{"compound": "cubic Sn2Ti6O", "space_group": "Fm-3m, No. 225", "method": "PET-OMat-S (machine-learned potential)", "volume [Å³/atom]": 16.2}
{"compound": "InAl4PSb4", "space_group": "I-4", "method": "PET-MAD-S 1.6 (machine-learned potential)", "formation energy [eV/atom]": -0.31}
{"compound": "Rb4TeHI", "space_group": "I4mm", "method": "PBEsol+D3(BJ)", "mean electron effective mass [m_e]": 0.45}
{"compound": "monoclinic Al3BNP3", "space_group": "Cm, No. 8", "method": "MS2", "remark": "doubtful: it includes the strain energy of another functional's geometry", "formation energy [eV/atom]": -0.52}
{"compound": "tetragonal Cd5SSe2Te2", "space_group": "I4mm, No. 107", "method": "r2SCAN meta-GGA", "density [g/cm³]": 6.679, "mean distance to the nearest neighbour [Å]": 2.741, "lattice constant a [Å]": 4.067, "lattice constant c [Å]": 30.28, "mean distance from the Cd site to its 6 nearest neighbours [Å]": 2.938}
{"compound": "monoclinic Pt3Ti2", "space_group": "C2/m, No. 12", "method": "r2SCAN meta-GGA", "density of states within about 0.2 eV of the Fermi level [states/eV per atom]": 0.802}
{"compound": "PrInSe2", "space_group": "Amm2", "method": "HSE12s", "largest spin moment on one atom [μB]": 1.932}
{"compound": "2H-SiC", "space_group": "P6_3mc, No. 186", "system": "+0.8% biaxial strain in the (11-20) plane", "method": "PET-MAD-S 1.6 (machine-learned potential)", "volume [Å³/atom]": 10.5, "measured": "unstrained SiC (P63mc): volume 10.34 Å³/atom (diffraction)"}
{"compound": "orthorhombic AlInS3", "space_group": "Cmc2_1, No. 36", "method": "HSE06+D3(BJ)", "volume [Å³/atom]": 21.4}
{"compound": "hexagonal SnCuAg", "space_group": "P-6m2, No. 187", "system": "on the lattice of AgCuGa", "method": "HSE06 hybrid DFT", "calculated band gap [eV]": 0.00}
{"compound": "monoclinic AgCu2ScY2O6", "space_group": "C2, No. 5", "method": "B1WC", "remark": "doubtful: it includes the strain energy of another functional's geometry", "energy of mixing from Y2ScCu3O6 and Y2ScAg3O6 in the C2/m structure [meV/atom]": 13.00}
{"compound": "RbLi2InBr6", "space_group": "R-3", "method": "r2SCAN meta-GGA", "calculated band gap [eV]": 3.49}
{"compound": "HfZrPt2Se4Te4", "space_group": "C2/m", "method": "HSE06 hybrid DFT", "remark": "doubtful: it includes the strain energy of another functional's geometry", "energy of mixing from HfPtSe2Te2 and ZrPtSe2Te2 in the P-3m1 structure [meV/atom]": 0.306}
{"compound": "Y2Co2RhSi", "space_group": "C2/m", "method": "vdW-DF3-opt2", "density of states within about 0.2 eV of the Fermi level [states/eV per atom]": 0.798}
{"compound": "monoclinic HgCdSe2", "space_group": "Cm, No. 8", "method": "Stillinger-Weber (force field)", "lowest optical phonon at the zone centre (negative if imaginary) [cm⁻¹]": 53.23}
{"compound": "tetragonal AuIrPdTi", "space_group": "I-4m2, No. 119", "method": "r2SCAN meta-GGA", "phonon-limited resistivity at 300 K [μΩ cm]": 16.8}